Calculated properties

At the DFT (r2SCAN) level, AuCo₅La₁₂ (space group C2/m) shows a V/N of 28.3 A^3/atom.
According to r²SCAN+U, CrIn₂Na₃O₆ (space group C2/m) has a V/N of 11.7 A^3/atom.
At the r²SCAN+rVV10 level, UNd₂Rb₂S₆ (space group C2/m) shows a V/N of 31.1 A^3/atom.
At the DFT (r2SCAN) level, Pd₈Sc₂Te (space group P4/mmm) shows a V/N of 16.7 A^3/atom.
At the DFT (r2SCAN) level, Al₉Pt₃Y (space group R32) shows a V/N of 17.5 A^3/atom.
According to DFT (r2SCAN), PtIrZrMg (space group I4̄m2) has a V/N of 16.6 A^3/atom.
At the DFT (r2SCAN) level, ZrNb5C5 (space group C2/m) shows a V/N of 12.4 A^3/atom.
At the r²SCAN+U level, CoV2O6 (space group C2/c) shows a V/N of 13.3 A^3/atom. When CoV2O6 (C2) is measured, the volume is 11.12 Å³/atom (diffraction).
At the DFT (r2SCAN) level, IrScBaO₆ (space group P312) shows a V/N of 15.6 A^3/atom.
According to DFT (r2SCAN), AlPtRuFe (space group F4̄3m) has a V/N of 13.7 A^3/atom.
According to DFT (r2SCAN), NiRu3As4 (space group Pm) has a V/N of 15.0 A^3/atom.
At the DFT (r2SCAN) level, NiTiVS4 (space group Imma) shows a V/N of 17.1 A^3/atom.
According to DFT (r2SCAN), AuPdScY (space group F4̄3m) has a V/N of 20.5 A^3/atom.
According to DFT (r2SCAN), NpTlRbF₆ (space group P3̄1c) has a V/N of 21.0 A^3/atom.
According to DFT (r2SCAN), NbV4Mn5 (space group P4/mmm) has a V/N of 13.8 A^3/atom.
According to r²SCAN+rVV10, Ta2PtSe4S2 (space group C2/m) has a V/N of 21.2 A^3/atom.
According to r²SCAN+rVV10, beta-ZnCl₂ (space group P2₁/c) has a V/N of 23.9 A^3/atom. When it is measured, the volume is 25.33 Å³/atom (diffraction).
According to DFT (r2SCAN), Rb₂PO₃ (space group C2/m) has a V/N of 20.0 A^3/atom.
At the r²SCAN+U level, AlMnCoO₄ (space group P4₁22) shows a V/N of 9.8 A^3/atom.
At the r²SCAN+U level, CrMn₃P₆Te₂O₂₄ (space group P1) shows a V/N of 12.9 A^3/atom.
At the r²SCAN+U level, V₂RaO₅ (space group Pmmn) shows a V/N of 15.1 A^3/atom.
According to r²SCAN+rVV10, La₄AsP₂Se (space group P2/m) has a V/N of 28.2 A^3/atom.
According to r²SCAN+rVV10, CeBaLiTe₃ (space group Cmcm) has a V/N of 33.9 A^3/atom.
According to DFT (r2SCAN), IrSrF₆ (space group R3̄) has a V/N of 16.0 A^3/atom.